| formula | symmetry | method | formation enthalpy [eV atom⁻¹] | expt. |
|---|---|---|---|---|
| GaLiO2 | Cm | HSE | -2.1 | - |
| CuK3O2 | P4_12_12 | r2SCAN+U | -1.2 | - |
| Pt2SeI2 | I4_1/amd | r²SCAN | -0.2 | - |
| MoF4 | I4/mmm | r2SCAN+U+rVV10 | -2.7 | - |
| AlB2 | I4_1/amd | r²SCAN | 0.1 | AlB2 (hexagonal, P6/mmm): formation enthalpy -67 kJ/mol |
| TlMgGa4O8 | F-43m | r²SCAN | -1.9 | - |
| Al2MnSb2Te | P3m1 | r2SCAN+rVV10 | -0.3 | - |
| Bi3LuO6 | R3 | r²SCAN | -1.9 | - |
| K8Sr4Hg4BiSb3As4 | Pm | r2SCAN+rVV10 | -0.7 | - |
| BaY6Si3B6O24F2 | P3m1 | r²SCAN | -3.4 | - |
| A15 BiNb3 | - | GGA-PBEsol | 0.0 | - |
| MgB2O4 | I-4 | r²SCAN | -2.7 | - |
| Ni7Fe | Fm-3m | r²SCAN | -0.1 | - |
| TiAl2O5 | Cc | HSE | -3.1 | TiAl2O5 (Cmcm): formation enthalpy -2625.5 kJ/mol (298 K) |
| ScMgS2 | Fd-3m | r2SCAN+rVV10 | -1.8 | - |
| Ga6Mg5O14 | P-1 | HSEsol | -2.4 | - |
| GaBeAsTe | Pmn2_1 | r2SCAN+rVV10 | -0.4 | - |
| AlAg3BaSi | P-6m2 | GGA-PBEsol | -0.2 | - |
| Ge3Si2As | R-3m | r2SCAN+D4 | 0.0 | - |
| WAl2Cl2 | I4/mmm | r²SCAN | -0.5 | - |
| NiSc | Pm-3m | r²SCAN | -0.5 | formation enthalpy -89.4 kJ/mol (powder, direct synthesis calorimetry) |
| Na4TeBr2 | Cmmm | r²SCAN | -1.3 | - |
| ordered PtTe0.25Se0.75 | Cm | vdW-DF3-opt2 | -0.3 | - |
| BaCdGaF7 | C2/c | HSE | -3.1 | - |